Computed values

With HSE06@PBE, we obtain for Cd4S2SeTe (Pm) (under 1.5 GPa) a calculated smallest direct gap of 1.108 eV.
Calculations on Sc2GeSiO7 (Cm) with PBE0 yield a calculated band gap of 7.13 eV.
Calculations on the hafnium tin oxide HfSnO4 (R-3m) with PBE yield a volume of 11.3 Å³ per atom.
With PBE, we obtain for the indium sodium oxide InNaO (P4/mmm) a lattice constant a of 3.417 Å, a lattice constant c of 4.511 Å, a density of 4.848 g/cm³ and a mean distance to the nearest neighbour of 2.309 Å.
With PET-MAD-S 1.6 (machine-learned potential), we obtain for rosiaite-type PbSb2O6 (biaxially strained by +1.5% in the (11-20) plane) an energy relative to the unstrained cell of 3.287 meV/atom and a mean in-plane stress, positive in tension of 2.321 GPa.
Calculations on TlGaNP (R3m) (under 3 GPa) with SevenNet-l3i5 (machine-learned potential) yield a volume of 16.8 Å³ per atom.
With PBEsol, we obtain for Cu2NiSn intermetallic (Amm2) a volume of 13.3 Å³ per atom. When Cu2NiSn (Fm-3m) is measured, the volume is 13.26 Å³/atom (diffraction).
With r2SCAN, we obtain for ordered Hf0.25Zr0.75O2 (I-42m) (under 6 GPa) a mean electron mass of 0.84 electron masses.
With revPBE+SOC, we obtain for AgInAu2Sn intermetallic (P3m1) a density of states within about 0.2 eV of the Fermi level of 0.350 states/eV per atom.
Calculations on the calcium zirconium titanium oxide Ca2ZrTiO6 (P4mm) with PBEsol (remark: without LO-TO splitting) yield a top optical phonon of 822 cm⁻¹.
With r2SCAN0, we obtain for ordered Sn0.125Ge0.125Si0.75 (Cm) (Cm site ordering, fraction of unlike pairs = 67%) (remark: doubtful: it includes the strain energy of another functional's geometry) an energy relative to the P-42m order of -6.627 meV/atom.
With PBE, we obtain for the neodymium osmium iron germanide Nd2OsFe6Ge4 (R-3m) a volume of 18.0 Å³ per atom.
With r2SCAN, we obtain for the barium aluminum silicide BaAlSi (P-6m2) a lowest optical phonon at the zone centre (negative if imaginary) of 118.0 cm⁻¹.
With PBEsol, we obtain for the zirconium niobium chromium nitride Zr3Nb2Cr3N8 (Pm) a density of 7.389 g/cm³, a mean distance to the nearest neighbour of 2.114 Å, a lattice constant a of 5.445 Å, a lattice constant b of 3.105 Å, a lattice constant c of 9.840 Å and a β of the conventional cell of 100.7 °.
With LDA, we obtain for ordered RuGe0.5Si0.5 (P4/mmm) a density of states within about 0.2 eV of the Fermi level of 0.172 states/eV per atom and a mean Fermi velocity of 8.169 10⁵ m/s.
With PBEsol, we obtain for LiInAsCl (R3m) a density of 3.725 g/cm³, a mean distance to the nearest neighbour of 2.539 Å, a lattice constant a of 4.222 Å, a lattice constant c of 20.11 Å and a mean distance from the Li site to its 4 nearest neighbours of 2.534 Å.
Calculations on MnFe2Ni9 intermetallic (Cmmm) (biaxially strained by -0.8% in the (001) plane) with PBEsol yield a lattice constant a of 4.908 Å, a lattice constant b of 14.72 Å, a lattice constant c of 3.527 Å, a density of 9.057 g/cm³, a mean distance to the nearest neighbour of 2.439 Å and a shortest distance from Mn to its first shell of neighbours of 2.454 Å.
Calculations on the indium gallium germanide InGaGe (P6_3/mmc) (lattice fixed to that of InAlGe) with PBEsol yield a mean distance to the nearest neighbour of 2.747 Å and a mean distance from the Ga site to its 3 nearest neighbours of 2.510 Å.
With PBE, we obtain for wurtzite InSb (biaxially strained by +1% in the (11-20) plane) a lattice constant a of 4.708 Å, a lattice constant c of 7.777 Å, a density of 5.308 g/cm³, a mean distance to the nearest neighbour of 2.879 Å, a shortest distance from Sb to its first shell of neighbours of 2.879 Å and a longest distance from Sb to its first shell of neighbours of 2.900 Å. Experiment gives InSb (P63mc) a = 4.571, c = 7.522 Å (nanostructure, X-ray diffraction). Experiment gives unstrained InSb (F-43m) a density of 5.775 g/cm³ (298 K).
Calculations on TiTaW6 intermetallic (Pmmm) (biaxially strained by +1.6% in the (001) plane) with r2SCAN yield a density of states within about 0.2 eV of the Fermi level of 0.537 states/eV per atom, an energy relative to the unstrained cell of 11.77 meV/atom and a mean in-plane stress, positive in tension of 7.453 GPa.
Calculations on ordered Sn0.25Si0.25Ge0.5 (R3m) (biaxially strained by +2% in the (0001) plane) with PBE yield a volume of 26.7 Å³ per atom.
Calculations on NiSbTe4 (P2/m) (-1.6% biaxial strain in the (010) plane) with PBE+D3(BJ) yield a lattice constant a of 5.174 Å, a lattice constant b of 4.046 Å, a lattice constant c of 7.288 Å, a density of 7.527 g/cm³, a mean distance to the nearest neighbour of 2.685 Å and a shortest distance from Sb to its first shell of neighbours of 2.968 Å.
With SevenNet-0 (machine-learned potential), we obtain for the magnesium hafnium oxide Mg3Hf2O7 (Cmc2_1) an energy of formation of -3.08 eV per atom.
With PBEsol, we obtain for CaMg14W intermetallic (P-6m2) a density of states within about 0.4 eV of the Fermi level of 0.617 states/eV per atom.